First-principles data

Calculations on ordered LuSb0.75P0.25 (Pm-3m, cubic) with PET-MAD-S 1.6 (machine-learned potential) yield an E_form of -1.30 eV/atom.
With GGA-PBEsol, we obtain for SrHfNi4Si4 (strontium hafnium nickel silicide) (C2/m, monoclinic) (+3% biaxial strain parallel to (010), zero out-of-plane strain) (remark: doubtful) a strain energy per atom of 25.27 meV per atom.
Calculations on a free-standing 2D crystal of GeSb2Te4 with PBE0@PBE yield a theoretical minimum direct energy gap of 1.386 eV.
With AM05, we obtain for Ba2ScTaO6 (barium scandium tantalum oxide) (P4/mmm, tetragonal) a CBM effective mass of 0.43 m0.
With r²SCAN, we obtain for CaFe2Sb3O8 (Ama2, orthorhombic) a max. atomic spin moment ms of 4.030 Bohr magnetons.
Calculations on KYF2I2 (R3m, rhombohedral) with PBE+D3(BJ) yield a bulk modulus B0 of 23 GPa.
With GGA-PBE, we obtain for Ti2SnO6 (titanium tin oxide) (C222, orthorhombic) a theoretical electronic band gap of 3.42 eV.
Calculations on Sc2InN3 (scandium indium nitride) (P-3m1, trigonal) with GGA-PBEsol yield a theoretical electronic band gap of 0.97 eV.
Calculations on CaGeMoO6 (P312, trigonal) with PET-MAD-S 1.6 (machine-learned potential) yield a lowest zone-center optical phonon frequency (negative if imaginary) of -27.06 cm-1.
Calculations on Hf2ZrVO8 (hafnium zirconium vanadium oxide) (Cmmm, orthorhombic) ((001) in-plane biaxial strain of -3.6%) with SCAN yield a theoretical electronic band gap of 0.64 eV.
With GGA-PBEsol, we obtain for Ti4Al2CN (P-3m1, trigonal) (uniaxial strain ∥ [1-100]: -1.5%) a near-Fermi-level density of states (DOS, window half-width ≈ 0.2 eV) of 0.448 states/eV per atom, a strain energy per atom of 2.675 meV per atom and a uniaxial normal stress (compression negative) of -4.310 GPa.
With GGA-PBE, we obtain for ordered Nb0.5Ta0.5Si (Pmm2, orthorhombic) (uniaxial strain ∥ [001]: -3%) a near-Fermi-level density of states (DOS, window half-width ≈ 0.2 eV) of 0.398 states/eV per atom, an average Fermi velocity of 6.761 10⁵ m/s, a strain energy per atom of 7.542 meV per atom and a uniaxial normal stress (compression negative) of -4.937 GPa.
With GGA-PBEsol, we obtain for wurtzite GaAs (P63mc) a cell volume per atom of 22.7 A^3/atom. Measurements on GaAs (F-43m) find a volume of 22.59 Å³/atom (diffraction).
Calculations on Ti2ZrNbGe2Si6 (C222, orthorhombic) ((010) in-plane biaxial strain of -0.8%) with GGA-PBEsol yield a cell volume per atom of 14.8 A^3/atom.
Calculations on the Fe-Co-Pt compound Fe4Co3Pt (Cmmm, orthorhombic) with WC yield a near-Fermi-level density of states (DOS, window half-width ≈ 0.2 eV) of 0.995 states/eV per atom, a spin polarization near EF of -68.97 % and a max. atomic spin moment ms of 2.825 Bohr magnetons.
With GGA-PBE, we obtain for Ba2ZrTiO6 (barium zirconium titanium oxide) (Amm2, orthorhombic) ((100) in-plane biaxial strain of +1%) a lowest zone-center optical phonon frequency (negative if imaginary) of 76.87 cm-1.